DFT results

RPBE predicts that InGaPAs in Pmn21 has a volume of 25.8 Å3/atom.
PET-OMAD-S+D3(BJ) (machine-learned potential) predicts that CdHg2Zn3Se3Te3 in P31m has a volume of 27.2 Å3/atom.
GFN1-xTB (tight binding) predicts that GaAl₃PAs₃ in Pm has a volume of 22.0 Å3/atom.
MACE-MPA-0 (machine-learned potential) gives NiAs-type VP in P63/mmc a volume of 13.2 Å3/atom. When it is measured, the volume is 13.62 Å³/atom (diffraction).
DFT (PBEsol) gives HgCdS₂ in P3m1 a volume of 25.1 Å3/atom.
r2SCAN meta-GGA predicts that CdPt₆Li in P4/mmm has a volume of 15.2 Å3/atom.
MACE-MPA-0 (machine-learned potential) predicts that Cu3Au-type Ir₃Ta has a volume of 15.1 Å3/atom. When it is measured, the volume is 14.67 Å³/atom (diffraction).
WC predicts that Ti2ZrSnO8 in I-4 has a volume of 10.8 Å3/atom.